Formula  Space group  System  Method  Remark  Result  measured
Au4Ba2SbSn3  C222  potassium dopant on a barium site (K_Ba), 1 in 6  DFT (PBEsol)  -  substitution energy 1.7 eV  -
L12 PbPt3  -  -  r2SCAN meta-GGA  -  bulk modulus B0 192 GPa  -
rock-salt gallium monophosphide(001)  -  5.1 Å film  PBEsol+D3(BJ)  -  work function Φ 5.3 eV  GaP (F-43m): work function = 4.7 eV
RuCu3Zn4  P4/mmm  neutral Zn vacancy, 32-atom cell  HISS  -  density of electronic states g(E) within roughly 0.4 eV on either side of the Fermi level 0.244 states/eV per atom  -
Co3Ga  -  (100) film, about 7 Å thick  WC  -  calculated energy band gap 0.0 eV  -
Ga2SnTe(110)  I-42d  8.7 Å film  HSE06 hybrid DFT  doubtful: it includes the strain energy of another functional's geometry  surface formation energy 0.5 J/m²  -
Y2PbTe4  P-1  neutral Te vacancy (5-fold site), 35-atom cell, from the pure elements  MACE-MPA-0+D3(BJ) (machine-learned potential)  -  E_form 2.7 eV  -
BiPO4  Cmcm  -  DFT (PBEsol)  -  mean atomic volume 13 Å^3/atom  BiPO4 (P21/m): volume = 13.44 Å³/atom (diffraction)